Calculated properties

| Formula | Symmetry | measured | Functional | Result |
|---|---|---|---|---|
| Sr2BiGaO6 | I4/m | - | r2SCAN meta-GGA | formation energy from the elements -2.2 eV per atom |
| Mn2Rh4Se3S5 | Cm | - | r2SCAN meta-GGA | max. atomic moment 4.07 μB; saturation magnetisation μ_0M_s 0.00 T; energy of the lowest non-ferromagnetic order relative to the ferromagnetic state -68 meV per magnetic atom |
| ordered Mg0.8Cd0.2S | I4/m | - | r²SCAN+rVV10 | formation energy from the elements -1.5 eV per atom |
| CePtSn | Cmc2_1 | CePtSn (Pna21): volume 23.07 Å³/atom (diffraction) | r2SCAN meta-GGA | volume 24 A^3/atom |